Sc₄ZrTi₃In₄ (C2/m) | PET-OMat-S (machine-learned potential) | shear sound speed (polycrystalline): 2.735 km/s | Debye temperature from elastic wave velocities: 326.1 K
VPd₂Au (P4/mmm), ε = +1.5% along [100], all other strain components zero | r2SCAN | lowest zone-centre optic mode frequency (negative when imaginary): 67.19 1/cm
antifluorite disodium selenide | PBEsol | Hill-averaged Poisson ratio: 0.248 | longitudinal sound velocity v_l (polycrystalline): 4.121 km/s | shear sound speed (polycrystalline): 2.384 km/s | Debye temperature from elastic wave velocities: 266.1 K
B2 TiRu, uniaxially strained by -4.5% along [111] | HSE06 | N(E) within ~0.2 eV of E_F: 0.164 states/eV per atom | average band velocity magnitude at E_F: 8.447 10⁵ m/s | strain energy per atom: 29.64 meV/atom | tension-positive uniaxial stress: -15.50 GPa
GaAl3N3P (Amm2), -1% uniaxial strain along [010] | PET-OMat-S+D3(BJ) (machine-learned potential) | cell volume per atom: 12.6 Å^3/atom
BaZnTiSe4 (P4/nbm) | r2SCAN | lattice constant a: 8.288 Å | lattice constant c: 6.082 Å | theoretical density: 4.503 g/cm3 | average nearest-neighbor distance ⟨d_NN⟩: 2.555 Å
WRu2Ag (Cmcm), on the lattice of WRu2Ir | TM | computed band gap: 0.00 eV
barium trisulfide (BaS₃) (Aea2) | HSE06 | computed min. direct gap: 2.192 eV [measured: BaS3 (P-421m): optical gap = 2.6 eV (give or take 0.1, at room temperature, from a Tauc plot of transmittance, on a polycrystalline film)]
YCo2Ni2Sn (Cmmm) | r2SCAN | cell volume per atom: 15.6 Å^3/atom
V3Cr2W7 (Immm), +3.6% biaxial strain in the (100) plane, other dimensions held | PET-OMAD-S (machine-learned potential) | strain energy per atom: 60.94 meV/atom | average in-plane stress (tensile positive): 17.71 GPa
NaAg₃ZrSe₄ (P4̄3m) | MS1 | cell volume per atom: 27.8 Å^3/atom
Ga2CrN3 (C2/m) | PBEsol | cell volume per atom: 9.2 Å^3/atom
lead diselenide (PbSe₂) (Pa3̄), under biaxial strain of +2.4% in the (111) plane, other dimensions fixed | PBEsol | strain energy per atom: 9.018 meV/atom | average in-plane stress (tensile positive): 1.890 GPa
HfPd2 (P6/mmm) | r2SCAN (remark: without LO-TO splitting) | highest Γ-point phonon frequency: 217 1/cm
Ca₈N₂Sb₂TeSe (Amm2) | r²SCAN0 | cell volume per atom: 25.3 Å^3/atom
HfSi₆C₂Ge₅ (R3m) | r2SCAN (remark: without LO-TO splitting) | highest Γ-point phonon frequency: 721 1/cm